Computed values

Cs2CaCd2S4 (C2/m), on the lattice of Cs2CaCd2Se4 by DFT (PBEsol) -> static k value 15.4
YMoN3 (Ama2, #40), -0.75% biaxial strain in the (010) plane by DFT (r2SCAN) -> static k value 23.3
BaIBr (Pnma) by DFT (r2SCAN) -> static k value 9.4 [experimental value: static permittivity = 9.93 (orthorhombic, capacitance measurement)]
Na2PbSnCl6 (R3, #146), -3% uniaxial strain along [0001], other dimensions held by DFT (PBEsol) -> static k value 17.6
HfSn2O6 (Cm, #8) by DFT (r2SCAN) -> static k value 11.9
Cu3NbS3Se (R3m) by DFT (PBEsol) -> static k value 7.4
half-Heusler ZrRhBi, +2% biaxial strain in the (001) plane by DFT (r2SCAN) (remark: doubtful) -> static k value 25.2
SrZn2O3 (Immm, #71) by DFT (r2SCAN) -> static k value 21.4
CsHgInCl6 (P312) by r2SCAN+D4 -> static k value 7.7
K4H3F (I4/mmm, #139) by DFT (PBEsol) -> static k value 7.7
potassium sodium niobate (R3m, #160) by r2SCAN+D3(BJ)-ATM -> static k value 60.6 [experimental value: K0.5Na0.5NbO3 (alloy, Amm2): static permittivity = 420 (ceramic, hot-pressed)]
Rb2Li2ThO4 (C2/m, #12) by DFT (r2SCAN) -> static k value 10.7